DFT results

PET-MAD-S 1.6 (machine-learned potential) run on ScGa3Al4N8 (space group Pm, No. 6) finished: volume = 11.3 Å³ per atom
PBE+U run on EuNi9Si4 (space group I4/mcm, No. 140) finished: net magnetic moment = 0.50 μB per atom
MACE-MPA-0 (machine-learned potential) run on Sn2SSe (space group R-3m, No. 166) finished: elastic constant C44 = 33.00 GPa, Poisson's ratio (Hill average) = 0.330, longitudinal speed of sound in a polycrystal = 3.765 km/s, transverse speed of sound in a polycrystal = 1.897 km/s, elastic Debye temperature = 212.5 K
LDA run on calomel (dimercury dichloride) finished: volume = 25.1 Å³ per atom [measured: volume = 27.35 Å³/atom (diffraction)]